| Crystal | Space group | Case | observed | Theory | V/N [Å^3/atom] |
|---|---|---|---|---|---|
| Ti2ZrC3 | I4/mmm | - | - | PBEsol | 10.9 |
| α′-Ag3In | Pm-3m | -1.5% biaxial strain in the (001) plane | unstrained Ag3In (Pm-3m): volume 17.79 Å³/atom (diffraction) | MACE-MPA-0 (machine-learned potential) | 18.8 |
| Ru (ruthenium metal) | - | pressure: 6 GPa | Ru (P63/mmc) at ambient pressure: volume 13.55 Å³/atom (diffraction) | GFN1-xTB (tight binding) | 13.7 |
| tetragonal magnesium fluoride | - | - | volume 10.73 Å³/atom (diffraction) | PET-OMat-S (machine-learned potential) | 11.4 |
| Ru2Al3 | I4/mmm | - | - | r2SCAN | 13.5 |
| CdSe (cadmium selenide) | Cmc2_1 | - | CdSe (P63mc): volume 28.05 Å³/atom (diffraction) | bond-order (force field) | 27.6 |
| KAlGe | P4/nmm | - | - | r2SCAN | 25.4 |
| SrGe2 (strontium digermanide) | P6/mmm | - | SrGe2 (P-3m1): volume 25.11 Å³/atom (diffraction) | PBEsol | 24.9 |
| Cs2AgYCl6 | Fm-3m | - | - | PBEsol | 29.5 |
| Pt (platinum) | - | - | volume 15.08 Å³/atom (diffraction) | vdW-DF2 | 17.5 |
| rock-salt zinc(II) oxide | - | - | ZnO (P63mc): volume 11.80 Å³/atom (diffraction) | PBE+D3 | 9.9 |
| β-silicon carbide | - | - | volume 10.35 Å³/atom (diffraction) | PBE | 10.5 |